Computed values

According to r²SCAN, L12 CrPd3 (-0.8% biaxial strain in the (001) plane) has a magnetic moment of 0.00 μB/atom.
According to mBEEF, the palladium selenide Pd2Se3 (R-3m) (at 3 GPa) has a density of states within about 0.2 eV of the Fermi energy of 0.507 states/eV per atom.
At the BEEF-vdW level, Zr3As (I-4) shows a theoretical E_gap of 0.00 eV.
According to RPA@r²SCAN, the Au-Pd compound AuPd4 (R-3m) has a relative energy E_rel (reference: I4/mmm structure) of 21.08 meV/atom.
At the r²SCAN level, Fe13Ge3 (Pm-3m) (+1.5% uniaxial strain along [110]) shows a V/N of 12.0 Å³ per atom.
At the N12 level, KMoOsO6 (P-31m) shows a density of states within about 0.4 eV of the Fermi energy of 0.478 states/eV per atom, an electron spin polarization in an energy window around E_F of 5.78 % and a maximum local spin moment of 0.221 μ_B.
At the LDA (VWN) level, L10 NiPt (P4/mmm) (+4.5% shear strain between [001] and [100]) shows a density of states within about 0.2 eV of the Fermi energy of 1.772 states/eV per atom, an average electron speed at the Fermi level of 2.867 10⁵ m/s, an electron spin polarization in an energy window around E_F of -31.82 % and a maximum local spin moment of 0.584 μ_B. As measured, unstrained Ni0.5Pt0.5 (alloy, Fm-3m) has an ordered moment of 0.28 μB (for Ni, magnetic diffuse neutron scattering).
According to r²SCAN-L, the Mo-Co-Pt compound MoCo2Pt (P4/mmm) has a theoretical E_gap of 0.00 eV.
According to r²SCAN, WTeO6 (Cmmm) has an electron effective mass m* of 0.38 m_0.
At the PET-OMAD-S (machine-learned potential) level, Pb3Zn2S2Te3 (Cm) shows a V/N of 29.7 Å³ per atom.
According to PBEsol, the thallium lithium mercury telluride TlLiHgTe2 (I-4m2) has an electron effective mass m* of 0.44 m_0.
According to r²SCAN, the zirconium nickel sulfide Zr2NiS4 (Cm) (-3% uniaxial strain along [010]) has a theoretical E_gap of 0.00 eV.
According to HSE06+D3, nitronium nitrate (N2O5) (P63/mmc) has a theoretical E_gap of 2.94 eV.
At the PBEsol level, the lanthanum chromium silicide LaCr2Si2 (I4/mmm) (-1.6% uniaxial strain along [110]) shows a lattice constant a of 3.989 Å, a unit cell dimension c of 10.73 Å, a ρ of 5.815 g/cc, an average nearest-neighbor distance of 2.563 Å, a minimum first-shell distance around La of 3.078 Å and a longest La–neighbour distance in the first coordination sphere of 3.344 Å.
At the MACE-MPA-0 (machine-learned potential) level, the tantalum titanium oxide Ta2TiO6 (Cm) shows a V/N of 11.7 Å³ per atom.
At the PBEsol+DMFT level, Pt3Fe2Co (Pmm2) shows a largest persistent d-electron local moment in the paramagnet of 2.347 μ_B and a max. instantaneous d moment of 2.674 μ_B.
According to PBEsol, B19 WIr (Pmma) has a V/N of 14.7 Å³ per atom. In experiments on WIr (Pmma), the volume is 14.78 Å³/atom (diffraction).
According to PBEsol0, the hafnium zirconium tin sulfide HfZrSn2S8 (P2/m) (+4.5% shear strain between [100] and [010]) has a theoretical E_gap of 1.63 eV.
At the PET-OMat-S (machine-learned potential) level, the yttrium copper sulfide Y2Cu2S (P-6m2) shows a lowest ω_opt(Γ) (< 0 if imaginary) of 70.72 cm⁻¹.
At the PET-OMat-S (machine-learned potential) level, the Cs-Zn-Bi compound CsZn4Bi3 (P4/mmm) shows a K_0 of 18 GPa.
According to GLLB-SC, tetragonal perovskite potassium niobium oxide (-1% biaxial strain in the (110) plane) (remark: doubtful) has a hole effective mass m_h* harmonically averaged over directions of 1.765 m_0.
At the HSE06 level, the barium ruthenium oxide BaRuO4 (I4_1/amd) shows an E_onset (α = 10 μm⁻¹) of 4.394 eV, a spectral reflectance at 589 nm of 11.17 %, a real part of the complex refractive index at 589 nm of 2.004, an extinction coefficient k at 589 nm of 0.000, a real part of the complex refractive index at 193 nm of 2.310 and an extinction coefficient k at 193 nm of 0.787.
According to MS0, the yttrium palladium antimonide YPd2Sb (P6_3/mmc) has a heat of formation of -1.02 eV per atom.
At the PBEsol level, the barium zirconium oxide BaZr4O9 (Pmmn) (remark: doubtful) shows an electron effective mass m* of 2.60 m_0.
According to HSE06, the Sc-Pd-In compound Sc5PdIn4 (P4/mmm) has a theoretical E_gap of 0.00 eV.
According to PET-OMat-S (machine-learned potential), iron diboride (P6/mmm) (on the lattice of TaB2) (remark: without LO-TO splitting) has a highest optical phonon frequency at Γ of 639 cm⁻¹.
According to r²SCAN-L, YSc2SnC (P4/mmm) has a density of states within about 0.2 eV of the Fermi energy of 0.506 states/eV per atom.
At the HSE06 level, LaLuGeN2O2 (P3m1) shows an electron effective mass m* of 0.54 m_0.
At the PBEsol level, the Nb-V-Rh compound Nb4VRh5 (P4/mmm) (+1.5% biaxial strain in the (001) plane) (remark: doubtful) shows an elastic strain energy of 7.241 meV/atom.
According to PBEsol, KCuSe (P63/mmc) has a theoretical E_gap of 0.21 eV.
According to r²SCAN, the Ca-Au-Al compound CaAu2Al (P6_3/mmc) has a V/N of 20.8 Å³ per atom.
According to PBEsol, V5Si (Cmmm) has a V/N of 12.8 Å³ per atom.